formula; symmetry; system; theory; remark; result; experimental value
monoclinic InGaAl₄N₆; Cm; -; PET-MAD-S 1.6 (machine-learned potential); without LO-TO splitting; highest phonon wavenumber at q = 0 (without LO–TO splitting) 807 cm⁻¹; -
tetragonal TaVO₄; P-42₁m; spins alternating (100) planes; LDA; doubtful; DOS within ~0.4 eV of E_F 0.559 states/eV per atom; -
CdI2-type PdTe₂; -; +3.6% biaxial strain in the (0001) plane, other dimensions held; PBE; -; "DOS within ~0.2 eV of E_F 0.478 states/eV per atom; mean magnitude of the group velocity on the Fermi surface 5.674 10⁵ m/s; total energy per atom referenced to zero strain 28.79 meV/atom; average in-plane normal stress (+ tensile, − compressive) 4.576 GPa"; -
cubic BaZrO3; Pm-3m; -2.25% biaxial strain in the (001) plane, other dimensions held; HSE06@PBE; -; calculated E_g 5.01 eV; BaZrO3 (Pm-3m): optical gap 4.76 eV (assuming an indirect gap, at an unstated temperature, from a Tauc plot of transmission, on a single crystal)